First-principles data

| Crystal | Space group | Theory | Result | experimental value |
|---|---|---|---|---|
| Li2TeCl6 | P-31m | HSE06 | calculated least direct gap 3.43 eV | - |
| SbAsS3 | Pnma | HSE06+D3 | calculated least direct gap 1.84 eV; calculated band gap with spin-orbit coupling 1.64 eV; density 4.40 g/cm³; energy above competing phases 36 meV/atom | SbAsS3 (amorphous): optical gap 1.87 eV (film, 298 K, indirect allowed Tauc fit, after 532 nm laser illumination, optical transmission); SbAsS3 (getchellite, P21/c): density 3.98 g/cm³ (synthetic, X-ray density) |
| Ba2Ag2Te3 | C2/m | SCAN | calculated least direct gap 1.61 eV | - |
| MgScAlO4 | P2/m | HSE06 | calculated least direct gap 5.94 eV; density 3.55 g/cm³; energy above competing phases 35 meV/atom | - |
| Bi2OSe2 | C2/m | HSE06 | calculated least direct gap 1.54 eV | - |
| K2ZnS2 | Ibam | HSE06 | calculated least direct gap 3.81 eV | band gap 3.9 eV (powder, diffuse reflectance) |
| MgInAlTe4 | I-4 | HSE06 | calculated least direct gap 2.37 eV | - |
| KZnAs | P63/mmc | HSE06 | calculated least direct gap 1.16 eV; calculated band gap with spin-orbit coupling 1.07 eV | - |
| BaGe2O5 | Cmce | HSE06 | calculated least direct gap 3.96 eV; density 6.12 g/cm³; energy above competing phases 59 meV/atom | - |
| PbTi3O7 | P21/m | r²SCAN+rVV10 | calculated least direct gap 2.69 eV | - |
| Sn2O3 | R-3 | HSE06 | calculated least direct gap 3.54 eV; calculated band gap with spin-orbit coupling 3.52 eV; density 5.03 g/cm³; energy above competing phases 47 meV/atom | - |
| RuIn3 | P42/mnm | HSE06+D3 | calculated least direct gap 1.09 eV; calculated band gap with spin-orbit coupling 0.45 eV; density 8.66 g/cm³; energy above competing phases -222 meV/atom | - |
| CuCd2GaSe4 | I-4 | HSE06 | calculated least direct gap 1.27 eV; calculated band gap with spin-orbit coupling 1.18 eV | - |
| CdAlAsSe | R3m | HSE06 | calculated least direct gap 1.96 eV; calculated band gap with spin-orbit coupling 1.84 eV | - |
| Ag2HgGeTe3S | Cm | HSEsol | calculated least direct gap 0.51 eV; density 6.57 g/cm³; energy above competing phases 32 meV/atom | - |
| KBaAsO4 | Pnma | HSE06 | calculated least direct gap 6.03 eV | - |
| Ca3AlAs3 | Pnma | HSE06 | calculated least direct gap 1.32 eV; calculated band gap with spin-orbit coupling 1.23 eV | - |
| Cu2ZnGeSe2S2 | Pmn21 | HSE06 | calculated least direct gap 1.52 eV; calculated band gap with spin-orbit coupling 1.51 eV; density 4.93 g/cm³; energy above competing phases 2 meV/atom | Cu2ZnGeSe2S2 (alloy, I-4): band gap 1.69 eV (film, external quantum efficiency edge) |
| ordered PbHf0.4Ti0.6O3 | Pmm2 | HSE06 | calculated least direct gap 3.35 eV; calculated band gap with spin-orbit coupling 3.14 eV | - |
| CaSO4 | P6222 | HSE06 | calculated least direct gap 7.60 eV | - |
| ordered MgTe0.5S0.5 | I-42d | HSEsol | calculated least direct gap 3.32 eV; calculated band gap with spin-orbit coupling 3.19 eV; density 3.18 g/cm³; energy above competing phases 58 meV/atom | - |
| Sr2LaTa3O11 | Immm | HSE06 | calculated least direct gap 4.67 eV | - |
| Mg2VO3 | P-3m1 | HSE06 | calculated least direct gap 3.41 eV; density 4.31 g/cm³; energy above competing phases -5 meV/atom | - |
| benitoite-type BaSi4O9 | - | HSE06 | calculated least direct gap 6.40 eV | - |